Calculated properties

formula & space group & system & theory & remark & result & experiment \\
\hline
Ag$_{2}$InSb & I4/mmm & external pressure of 4 GPa & PBEsol & - & electronic density of states near the Fermi level (within about 0.2 eV) 0.317 states/eV per atom; average Fermi velocity 11.24 10⁵ m/s & - \\
CrBC & P-6m2 & - & PET-OMat-S (machine-learned potential) & - & formation energy per atom 0.18 eV atom⁻¹ & - \\
trigonal As$_2$Cl$_2$NbSb & P3m1 & - & vdW-DF-C09 & - & electronic density of states near the Fermi level (within about 0.2 eV) 0.682 states/eV per atom & - \\
manganese silicon nitride & Pna2$_{1}$ & - & PBEsol & - & reciprocal of the direction-averaged inverse hole effective mass 1.203 m0; largest local magnetic moment (spin contribution) 3.907 μ_B & - \\
ordered Sn$_{0.5}$Ge$_{0.5}$Si$_{2}$P$_{4}$ & Pm & - & PET-OMAD-S (machine-learned potential) & - & formation energy per atom 0.08 eV atom⁻¹ & - \\
Cd$_{3}$PAs & Cmme & - & PBE & - & a-axis lattice constant 8.773 angstrom; b-axis length 9.190 angstrom; lattice parameter c 6.404 angstrom; ρ 5.701 g/cc; average nearest-neighbor distance ⟨d$_{NN}$⟩ 2.725 angstrom & - \\
Ge2TeSe & Pmc21 & - & vdW-DF-cx & doubtful: it includes the strain energy of another functional's geometry & formation energy per atom -0.14 eV atom⁻¹ & - \\
Heusler FeCo$_{2}$Ge & - & external pressure of 5 GPa & PBE & - & a-axis lattice constant 5.687 angstrom; ρ 8.898 g/cc; average nearest-neighbor distance ⟨d$_{NN}$⟩ 2.462 angstrom; shortest Ge nearest-neighbour distance 2.462 angstrom; longest center-to-vertex distance in the Ge coordination polyhedron 2.462 angstrom; relative volume variation -2.520 % & FeCo2Ge (Fm-3m) at ambient pressure: a = 5.743 Å \\
MoNbN$_{2}$ & I4$_{1}$/amd & - & PBEsol & - & ρ 8.834 g/cc; average nearest-neighbor distance ⟨d$_{NN}$⟩ 2.154 angstrom; a-axis lattice constant 4.342 angstrom; lattice parameter c 8.650 angstrom; minimum distance from Mo to any other atom 2.148 angstrom & - \\
WZ indium monophosphide & - & sheared by +6.75% between the [11-20] and [1-100] axes & PBE & without LO-TO splitting & highest phonon wavenumber at q = 0 (without LO–TO splitting) 313 cm^-1 & unstrained InP (zinc blende, F-43m): highest zone-centre phonon = 302 cm⁻¹ (confocal micro-Raman) \\
ordered W$_{0.5}$Mo$_{0.5}$ & P2/m & +3% biaxial strain parallel to (001), zero out-of-plane strain & PBEsol & - & average nearest-neighbor distance ⟨d$_{NN}$⟩ 2.730 angstrom; shortest Mo nearest-neighbour distance 2.730 angstrom; longest center-to-vertex distance in the Mo coordination polyhedron 2.805 angstrom & - \\
Mo3ReS8 & Pmm2, no. 25 & - & GFN1-xTB (tight binding) & doubtful: it relaxed to a cell whose proportions differ from the given one's by over 8%; without LO-TO splitting & highest phonon wavenumber at q = 0 (without LO–TO splitting) 402 cm^-1 & - \\
YGa$_{4}$BN$_{6}$ & P3m1 & - & r2SCAN & doubtful: it includes the strain energy of another functional's geometry & formation energy per atom -0.55 eV atom⁻¹ & - \\
LuOH & Fddd & external pressure of 9 GPa & HSE06 & - & computed direct gap E$_{g}$,dir 3.784 eV & - \\
zinc telluride & P6$_{3}$mc & external pressure of 6 GPa & PBEsol & - & volume per atom 25.4 Å^3/atom & ZnTe (F-43m) at ambient pressure: volume = 28.22 Å³/atom (diffraction) \\
ordered Ga$_{0.5}$Al$_{0.5}$As & P3m1 & -2% biaxial strain parallel to (0001) & AM05 & - & energy difference ΔE with respect to the unstrained lattice 9.914 meV atom⁻¹; average in-plane normal stress (+ tensile, − compressive) -3.474 GPa & - \\
RbCaInP$_{2}$ & P-4m2 & - & GW (G0W0@PBE) & - & computed band gap 1.61 eV & - \\
TaWCo$_{6}$ & P-6m2 & ferromagnetically ordered & MS2 & doubtful & formation energy per atom -0.19 eV atom⁻¹ & - \\
MgZnGe2O6 & R3 & -2.4% uniaxial strain along [11-20] & PBEsol & - & energy difference ΔE with respect to the unstrained lattice 5.087 meV atom⁻¹; uniaxial normal stress (compression negative) -6.561 GPa & - \\
lead titanium oxide & Pm-3m & at the lattice parameters of PbCrO$_{3}$ & PBEsol & - & computed band gap 1.42 eV & - \\
CsLaSn$_{2}$O$_{6}$ & I-42m & - & MACE-MPA-0 (machine-learned potential) & - & volume per atom 14.4 Å^3/atom & - \\
Pt$_{2}$Pb$_{7}$Sn & Cm & +1% biaxial strain parallel to (001) & PBEsol & - & a-axis lattice constant 9.502 angstrom; b-axis length 9.486 angstrom; lattice parameter c 5.916 angstrom; ρ 12.20 g/cc; average nearest-neighbor distance ⟨d$_{NN}$⟩ 2.871 angstrom; shortest Pt nearest-neighbour distance 2.755 angstrom & - \\
AuGaSe$_{2}$ & P3m1 & - & r2SCAN & - & electronic density of states near the Fermi level (within about 0.2 eV) 0.211 states/eV per atom; average Fermi velocity 3.760 10⁵ m/s & - \\
ordered NiGe$_{0.5}$Si$_{0.5}$ & Pmn2$_{1}$ & +2% biaxial strain parallel to (010) & vdW-DF-C09 & - & electronic density of states near the Fermi level (within about 0.2 eV) 0.313 states/eV per atom; energy difference ΔE with respect to the unstrained lattice 7.600 meV atom⁻¹; average in-plane normal stress (+ tensile, − compressive) 4.293 GPa & - \\
YPb$_{3}$ & Pm-3m & - & r2SCAN+SOC & - & bulk elastic modulus 54 GPa & - \\
1T-platinum(IV) selenide & - & external pressure of 1.5 GPa & PBE+D3(BJ) & - & relative volume variation -2.158 % & - \\
silicon(IV) oxide & Pna2$_{1}$ & - & GLLB-SC & - & computed band gap 9.94 eV & SiO2 (amorphous, fused silica): band gap = 9.0 eV (298 K) \\
SbBN$_{2}$ & P-3m1 & - & rev-vdW-DF2 & - & reciprocal of the direction-averaged inverse hole effective mass 0.593 m0; arithmetic mean of the Voigt and Reuss shear moduli 35.99 GPa; VRH Young's modulus 91.99 GPa; elastic stiffness c11 359.9 GPa; elastic stiffness c12 119.5 GPa & - \\
TlTi$_{5}$Se$_{8}$ & C2/m & external pressure of 1 GPa & r2SCAN & - & electronic density of states near the Fermi level (within about 0.4 eV) 0.670 states/eV per atom & - \\
C15 HfNi$_{2}$ & - & - & PBE & - & electronic density of states near the Fermi level (within about 0.2 eV) 0.635 states/eV per atom & - \\
ordered Al$_{0.5}$Ga$_{0.5}$N & P4/mmm & - & PET-OMat-S (machine-learned potential) & - & formation energy per atom -0.63 eV atom⁻¹ & - \\
MgZn3S4 & P3m1 & -3.6% uniaxial strain along [0001], other dimensions held & AM05 & - & computed direct gap E$_{g}$,dir 2.435 eV & Zn0.75Mg0.25S (alloy, P63mc): band gap = 3.95 eV (film, 300 K, optical transmission) \\